Crystal; Space group; System; Method; Remark; Result; measured
In2GaSe3; P-3m1, trigonal; -; PBEsol; -; energy of formation -0.4 eV per atom; -
57R-SiC; -; -; PBE; -; "lattice constant a 3.095 Å; lattice constant c 144.2 Å; density 3.172 g/cm³; mean distance to the nearest neighbour 1.895 Å; shortest distance from Si to another atom 1.894 Å"; "a = 3.073, c = 128.18 Å (51R); SiC (α, P63mc): density 3.2 g/cm³ (ceramic, sintered)"
PtPdGe2; Pmn21, orthorhombic; +2% strain applied along the [100] axis; AM05; -; theoretical band gap 0.0 eV; -
Ba2CaSn3O9; Cmmm; -; rigid-ion Morse (force field); -; lowest optical phonon at the zone centre (negative if imaginary) -45.61 cm⁻¹; -
TiO2; P3221, trigonal; -; GFN1-xTB (tight binding); -; mean electron mass 2.01 electron masses; TiO2 (anatase, I41/amd): electron mass 1 m_e (approximate)
Sn2GeSiO8; Cmm2, orthorhombic; +3% biaxial (010) strain at constant perpendicular cell length; HSE03; -; theoretical band gap 2.0 eV; -
Al2NP; P3m1, trigonal; +1.5% isotropic strain within the (0001) plane; PBE; -; strain normal to the (0001) plane -0.733 %; -
V3S4Se2; P-3m1; +1.5% uniaxial strain along [11-20]; PBE+D3(BJ); -; "lattice constant a 3.211 Å; lattice constant c 17.16 Å; density 4.722 g/cm³; mean distance to the nearest neighbour 2.367 Å; shortest distance from V to its first shell of neighbours 2.327 Å; longest distance from V to its first shell of neighbours 2.483 Å"; -
BaCdOS; Cmcm, orthorhombic; -; PBEsol; -; mean electron mass 0.23 electron masses; -
Ti3Si3N8; P-6, hexagonal; -; HSEsol; -; theoretical smallest direct gap 3.275 eV; -
CaCo2O4; Pnma; +0.5% uniaxial strain along [100]; PBEsol; -; volume 9 Å³ per atom; -
GeSiO4; P21/c; +2% uniaxial strain along [001], other dimensions held; PBEsol; -; mean electron mass 0.32 electron masses; -
TaRu3; Pm-3m, cubic; -; PBE; -; volume 15 Å³ per atom; -
Na2MnF6; Fm-3m, cubic; -; PBEsol; -; "Poisson's ratio (Hill average) 0.308; longitudinal speed of sound in a polycrystal 3.779 km/s; transverse speed of sound in a polycrystal 1.989 km/s; elastic Debye temperature 285.9 K"; -
InGa2AlO6; Cm, monoclinic; +1% isotropic strain within the (100) plane; PBE; -; "energy relative to the unstrained cell 1.574 meV/atom; mean in-plane stress, positive in tension 2.331 GPa"; -
R8 Si; -; -; SCC-DFTB (tight binding); -; "shear modulus (Hill average) 61.98 GPa; Young's modulus (Hill average) 154.1 GPa; energy relative to the lonsdaleite structure 217.3 meV/atom; Poisson's ratio (Hill average) 0.243; Vickers hardness (empirical estimate) 9.358 GPa"; "Si (Fd-3m): shear modulus 67 GPa (polycrystal, 298 K), Young's modulus 160 GPa (298 K), Poisson's ratio 0.27 (298 K); Si (amorphous): Knoop hardness 1183 kgf/mm²"
MoSSe; P-6m2, hexagonal; -; PBE+rVV10L; -; mean electron mass 0.63 electron masses; -
PtNi2TeO6; R3; -; MACE-MPA-0 (machine-learned potential); -; bulk modulus 153 GPa; -
CuInO2; P4mm; -; r²SCAN+rVV10; -; "density of states within about 0.2 eV of the Fermi level 0.282 states/eV per atom; mean Fermi velocity 5.817 10⁵ m/s"; -
NbMoS2Se2; Pm, monoclinic; -; PBE+D3(BJ); -; mean distance from the Nb site to its 6 nearest neighbours 2.526 Å; -
ordered Sn0.5Ge0.25Si0.25; R3m, rhombohedral; -; r2SCAN; -; volume 28 Å³ per atom; -
defect chalcopyrite CdGa2Se4; -; -; r2SCAN; -; volume 26 Å³ per atom; volume 25.28 Å³/atom (diffraction)
CoNi4Si10; I4/mmm, tetragonal; -1% strain applied along the [100] axis; PBEsol; -; "lattice constant c 26.93 Å; density 4.958 g/cm³; mean distance to the nearest neighbour 2.307 Å; shortest distance from Si to its first shell of neighbours 2.298 Å; longest distance from Si to its first shell of neighbours 2.723 Å; mean transverse strain 0.377 %"; -
GaAlN2; P3m1; -1.6% biaxial strain in the (0001) plane; PBE; without LO-TO splitting; top optical phonon 698 cm⁻¹; -
Ge4SSeTe2; Pm, monoclinic; -; r²SCAN+rVV10; -; hole mass (harmonic mean over directions) 0.322 m_e; -
Y2CdSe4; P3m1, trigonal; pressure: 1.5 GPa; PBEsol; -; "lattice constant a 4.611 Å; lattice constant c 12.04 Å; density 4.542 g/cm³; mean distance to the nearest neighbour 2.616 Å; shortest distance from Cd to another atom 2.503 Å"; -
MnRhCd2; Fm-3m, cubic; pressure: 1.5 GPa; PBE; -; net moment 0.9 μB per atom; -
HfSSe; P3m1, trigonal; -; LDA; -; theoretical smallest direct gap 0.969 eV; -
Ta2NbW2C5; R-3m, rhombohedral; pressure: 10 GPa; MS2; -; volume 10 Å³ per atom; -
ordered Ga2S1.5Te1.5; C2/m, monoclinic; constrained to the Sb4S3Te3 lattice; r²SCAN+rVV10; -; density of states within about 0.2 eV of the Fermi level 0.325 states/eV per atom; -
Mg2TiSnO6; R3, rhombohedral; -; mBJ; -; theoretical smallest direct gap 4.437 eV; -
TiCuAl2; Imm2, orthorhombic; +4.5% strain applied along the [010] axis; PBE; doubtful; mean transverse strain -1.010 %; -